Simulation summary

Task: estimate the PBEsol result for KZnP (space group P-6m2).
Answer: mean atomic volume 24 Å^3/atom
As measured, KZnP (P63/mmc) has a volume of 24.48 Å³/atom (diffraction).

Task: estimate the SevenNet-l3i5 (machine-learned potential) result for M-terbium orthotantalate.
Answer: mean atomic volume 13 Å^3/atom

Q: What does MACE-MPA-0 (machine-learned potential) give for PdAu3Sn6 (space group P2_1/c)?
A: The mean atomic volume is 24 Å^3/atom.

Q: What does r²SCAN give for Cd2Sc3Ag (space group P4/mmm)?
A: The mean atomic volume is 21 Å^3/atom.